Simulation summary

Ga2SiO5 [Cmcm, orthorhombic] / MACE-MPA-0 (machine-learned potential) / volume 10 Å³ per atom
orthorhombic silicon diselenide [Ibam, orthorhombic] / HSE06+D3 (remark: doubtful: it relaxed to a cell whose proportions differ from the given one's by over 8%) / volume 30 Å³ per atom; vs measured: volume 28.25 Å³/atom (diffraction)
Ag2SnGeSi2P6 [P1] / DFT (PBEsol) / volume 21 Å³ per atom
zirconium selenide (Zr5Se8) [R-3m, rhombohedral] / MACE-MPA-0 (machine-learned potential) / volume 24 Å³ per atom
manganese iron sulfide (MnFeS2) [P-4m2, tetragonal] / rVV10 (remark: doubtful) / volume 18 Å³ per atom
copper silver gallium oxide (Cu3AgGa4O8) [R-3m, rhombohedral] / DFT (PBEsol) / volume 11 Å³ per atom
TaAlCo2Cu2 [Imm2] / DFT (PBEsol) / volume 12 Å³ per atom
Y2PTe [P63/mmc, hexagonal] / DFT (PBEsol) / volume 25 Å³ per atom